Simulation summary

formula  space group  case  method  result  measured
hexagonal GaInO$_{3}$  P6$_{3}$/mmc  (0001) plane strained biaxially by +1%  PBEsol  unit-cell edge length a 3.362 Å; lattice parameter c 11.95 Å; calculated density 6.604 g/cm^3; ⟨d$_{NN}$⟩ 1.997 Å; smallest first-neighbour distance of indium 2.199 Å; longest In–X distance (X = first-shell neighbor) 2.199 Å  unstrained GaInO3 (P63/mmc): a = 3.31, c = 12.039 Å (database record of J. Inorg. Nucl. Chem. 30)
Al$_{2}$Y  Fd$\bar{3}$m  -  r²SCAN  unit-cell edge length a 7.849 Å; calculated density 3.925 g/cm^3; ⟨d$_{NN}$⟩ 2.935 Å  a = 7.86 Å (MgCu2 type (C15)), density = 3.933 g/cm³ (X-ray density)